First-principles data

When cubic Si7Ge in P-43m, #215 is calculated with PET-OMAD-S (machine-learned potential), the average volume per atom is 20.3 A^3/atom.
When monoclinic SnSi2S6 in C2, #5 is calculated with GGA-PBEsol, the average volume per atom is 22.9 A^3/atom.
We ran GGA-PBEsol on orthorhombic TiNbO4 in Cmmm, #65 and found that its average volume per atom is 11.0 A^3/atom.
When HfTiO4 in Pc is calculated with CHGNet 0.3.0 (machine-learned potential), the average volume per atom is 11.1 A^3/atom.
When Ga2AlP2Sb in P3m1 is calculated with GGA-PBE, the average volume per atom is 23.8 A^3/atom.
We ran GGA-PBEsol on rhombohedral NaAgBi2O6 in R3, #146 and found that its average volume per atom is 14.4 A^3/atom.
We ran PET-OMat-S (machine-learned potential) on tetragonal CoZrP2 in P4/nmm, #129 and found that its average volume per atom is 14.4 A^3/atom.
When cubic AlN in Fm-3m, #225 is calculated with r²SCAN, the average volume per atom is 8.2 A^3/atom. Experiment gives AlN (P63mc) a volume of 10.43 Å³/atom (diffraction).
When monoclinic Ru5Rh in C2/m, #12 is calculated with PET-OMat-S (machine-learned potential), the average volume per atom is 13.8 A^3/atom.
When tetragonal Co2Ag in I4/mmm, #139 is calculated with GGA-PBEsol, the average volume per atom is 12.6 A^3/atom.
When tetragonal HfZrSiGeO8 in I-4m2, #119 is calculated with RPBE, the average volume per atom is 11.9 A^3/atom.
When monoclinic AlB5N6 in Cm, #8 is calculated with rev-vdW-DF2, the average volume per atom is 8.7 A^3/atom.
We ran GGA-PBEsol on rhombohedral Ga2LuInO6 in R3, #146 and found that its average volume per atom is 11.7 A^3/atom.
When hexagonal HfVN2 in P-6m2, #187 is calculated with PET-OMAD-S (machine-learned potential), the average volume per atom is 9.8 A^3/atom.
We ran GGA-PBE on ilmenite NaNbO3 and found that its average volume per atom is 13.3 A^3/atom. Experiment gives NaNbO3 (R-3) a volume of 12.83 Å³/atom (diffraction).
We ran PET-OMAD-S+D3(BJ) (machine-learned potential) on orthorhombic CdHgZnS3 in Imm2, #44 and found that its average volume per atom is 22.3 A^3/atom.
When MnTe in P63/mmc is calculated with SevenNet-0 (machine-learned potential) (remark: doubtful: it relaxed to a cell whose proportions differ from the given one's by over 8%), the average volume per atom is 22.9 A^3/atom. In experiments on MnTe (Fm-3m), the volume is 26.73 Å³/atom (diffraction).
When L12 ZrIr3 in Pm-3m, #221 is calculated with GGA-PBE, the average volume per atom is 15.7 A^3/atom. As measured, it has a volume of 15.29 Å³/atom (diffraction).
When beta-MgCl2 in P-3m1, #164 is calculated with SevenNet-l3i5+D3(BJ) (machine-learned potential), the average volume per atom is 21.6 A^3/atom. Experiment gives it a volume of 22.68 Å³/atom (diffraction).
When orthorhombic BiIr2NbS8 in Pmn21, #31 is calculated with PBE+D3(BJ), the average volume per atom is 19.9 A^3/atom.
We ran PET-OMat-S+D3(BJ) (machine-learned potential) on hexagonal Ga2TeSe in P-6m2, #187 and found that its average volume per atom is 27.2 A^3/atom.
When Cu in Fm-3m is calculated with PBE+D3(BJ), the average volume per atom is 11.4 A^3/atom. In the lab, it shows a volume of 11.79 Å³/atom (293 K, diffraction).
When trigonal Cd4MgHg3S4Se4 in P3m1, #156 is calculated with GGA-PBEsol, the average volume per atom is 26.5 A^3/atom.
We ran GGA-PBE on tetragonal AlGa in P4/mmm, #123 and found that its average volume per atom is 17.6 A^3/atom.